| Formula | Symmetry | Case | Theory | Remark | ΔEf [eV/atom] | experiment |
|---|---|---|---|---|---|---|
| NiCoSi2Ge2 | P4mm | 1/1 superlattice | AM05 | doubtful: it includes the strain energy of another functional's geometry | -0.34 | - |
| TaZrSi2 | Pmn2_1 | - | PET-MAD-S 1.6 (machine-learned potential) | - | -0.74 | - |
| In2AgCuS4 | P-4m2 | 1/1 superlattice | DFT-LDA | - | -0.57 | - |
| AgPtMo2 | Pmm2 | - | DFT (PBE) | - | 0.12 | - |
| rutile (titanium dioxide) | - | - | DFT (r2SCAN) | doubtful: it includes the strain energy of another functional's geometry | -3.32 | formation enthalpy = -944 kJ/mol (rutile, 298 K) |
| Ni3Sn | Pmmn | - | PET-OMat-S (machine-learned potential) | - | -0.17 | Ni3Sn (P63/mmc): formation enthalpy = -93.8 kJ/mol |
| ordered ZrTa0.5Nb0.5N2 | Cm | 1/1 superlattice | PET-OMAD-S (machine-learned potential) | - | -1.64 | - |
| LiAgTa2O6 | R-3 | 2 + 2 superlattice | DFT (PBEsol) | - | -2.38 | - |